Simulation summary

Calculations on trigonal Hg2Cd2S3Se [P3m1, #156] (-1% biaxial strain in the (11-20) plane) with Stillinger-Weber (force field) yield an energy relative to the unstrained structure of 1.821 meV/atom and a ⟨σ_∥⟩ (tension positive) of -1.149 GPa.

Calculations on tetragonal AuInTe2 [I4/mcm, #140] with PET-MAD-S 1.6 (machine-learned potential) (remark: doubtful: it relaxed to a cell whose proportions differ from the given one's by over 8%) yield a mean atomic volume of 27.4 A^3/atom.

With PBEsol, we obtain for tetragonal NiCuAl2 [P4/mmm, #123] an a of 2.886 angstrom, a lattice parameter c of 5.890 angstrom, a density of 5.963 g cm⁻³ and a ⟨d_NN⟩ of 2.498 angstrom.

Calculations on a sheet of WMoS3Se with HSE06 yield a calculated min. direct gap of 2.154 eV.

Calculations on hexagonal Ag3Zn3Ga2 [P-6m2, #187] with LDA (VWN) yield a mean density of states in a window of roughly ±0.2 eV centred on E_F of 0.239 states/eV per atom.

Calculations on HfVSe4 [R-3m] with SCAN yield a largest atomic spin magnetic moment of 1.998 Bohr magnetons.

Calculations on TiNiCu2Al8 [P422] (+1.2% biaxial strain in the (110) plane) with EAM (force field) yield an energy relative to the unstrained structure of 0.657 meV/atom and a ⟨σ_∥⟩ (tension positive) of 0.540 GPa.

With r2SCAN, we obtain for a sheet of AuGaSeTe a calculated band gap of 0.00 eV.

Calculations on trigonal In2Al4AsPSb4 [P3m1, #156] (+2.25% shear strain between [1-100] and [11-20]) with PBE yield an energy relative to the unstrained structure of 1.027 meV/atom and a shear stress of 0.557 GPa.

Calculations on orthorhombic TiTaSiGe [Pmmm, #47] with revTPSS yield a mean density of states in a window of roughly ±0.2 eV centred on E_F of 0.509 states/eV per atom.

As measured, unstrained SrTiO3 (Pm-3m) has a density of 5.123 g/cm³ (298 K). Calculations on SrTiO3 [P63/mmc] (+1% uniaxial strain along [1-100]) with r2SCAN yield an a of 5.612 angstrom, a lattice parameter c of 13.71 angstrom, a density of 4.922 g cm⁻³, a ⟨d_NN⟩ of 2.081 angstrom, a shortest Sr–X distance (X in the first shell) of 2.644 angstrom and a distance from strontium to the furthest atom in its first coordination sphere of 2.870 angstrom.

With PET-MAD-S 1.6 (machine-learned potential), we obtain for hexagonal Hf5ZrN6 [P-6m2, #187] (-2% biaxial strain in the (0001) plane) a mean atomic volume of 11.2 A^3/atom.

In experiments on unstrained ZnS (zincblende, F-43m), the band gap is 3.66 eV (300 K, direct). With HSE06@PBE, we obtain for zinc-blende ZnS [F-43m] (-1% uniaxial strain along [110]) a calculated band gap of 3.13 eV.

With HSE06@PBE, we obtain for tetragonal LiAgIn2S4 [I-4, #82] a calculated band gap of 2.33 eV.

With BLYP, we obtain for rhombohedral ScInO3 [R32, #155] (remark: doubtful) an orientationally averaged effective hole mass (harmonic average) of 1.473 m_0.

When unstrained CaSO4 (Cmcm) is measured, the highest zone-centre phonon is 1160 cm⁻¹ (Raman). With PBE, we obtain for CaSO4 [F-43m] (+2% uniaxial strain along [111], other dimensions held) (remark: without LO-TO splitting) a maximum zone-center phonon frequency (no LO-TO splitting) of 1045 cm^-1.